Calculated properties

cubic Zr3Pt3Sb4 (I-43d), compare: mixture | DFT (LDA) | volume in the local-density approximation 20.14 Å3/atom | LDA-calculated formation enthalpy ΔH_f at 0 K -0.858 eV atom⁻¹
double perovskite Ba2MgMoO6(210) slab | r2SCAN+rVV10 | surface energy γ 1.40 J/m²
Ca3Ni2GeSi3O15 (C2/c) | DFT (r2SCAN) | theoretical density 4.12 g/cm3 | energy relative to the most stable decomposition products 65 meV atom⁻¹ | atomisation energy per atom 5.61 eV atom⁻¹
rhombohedral CdZrO3 (R-3) | hybrid DFT (HSE06) | computed band-gap energy 4.75 eV
monoclinic La2CoHfO6 (C2/m) | r2SCAN+U | modulus of rigidity 61 GPa | Young's modulus (Y) 161 GPa
rhombohedral WB2 (R-3m) | DFT (r2SCAN) | theoretical density 11.92 g/cm3 | energy relative to the most stable decomposition products 18 meV atom⁻¹ | atomisation energy per atom 7.13 eV atom⁻¹ | density of states at the Fermi level 0.11 per eV per atom; vs experiment: WB2 (hexagonal): density = 12.75 g/cm³
LiPtRhO4 (P4122) | DFT (r2SCAN) | formation energy per atom -1.14 eV atom⁻¹
LaTaO4 (C2/c), (010) surface, against: InP | band alignment (HSE06, as a correction to r2SCAN) | HSE06 CBO vs. InP 1.96 eV | valence-band discontinuity ΔE_v seen by holes from InP (HSE06 hybrid functional) 2.34 eV | HSE06 limiting barrier height from InP at the most stable surface 1.96 eV
hexagonal BeAl2C2 (P63/mmc) | DFT (r2SCAN) | formation energy per atom -0.11 eV atom⁻¹
tetragonal Zr3Ru4Bi(100) slab (P4/mmm) | r2SCAN+rVV10 | surface energy γ 1.79 J/m²
Sm2OS2 (P21/c) | DFT (r2SCAN) | modulus of rigidity 43 GPa | Young's modulus (Y) 112 GPa
wurtz-kesterite Cu2ZnSiS4 | DFT (r2SCAN) | formation energy per atom -0.68 eV atom⁻¹
Ga4Al5Sb9 (I-4m2) | r2SCAN+rVV10 | modulus of rigidity 33 GPa | Young's modulus (Y) 83 GPa
hexagonal Al(IO3)3 (P63) | hybrid DFT (HSE06) | computed minimum direct band gap 5.04 eV | computed E_g (with SOC) 4.85 eV
monoclinic Y2Cu2O5 (Pm) | r2SCAN+U | formation energy per atom -2.47 eV atom⁻¹; vs experiment: Y2Cu2O5 (Pna21): formation enthalpy = -2210 kJ/mol, or -2.545 eV/atom (powder, 298.15 K)
monoclinic TlSbO4 (P2/c) | DFT (r2SCAN) | hydrogenic donor binding energy 14.05 meV | effective donor Bohr radius a_D 33.9 Å | static relative permittivity ε_r screening a point charge 15.0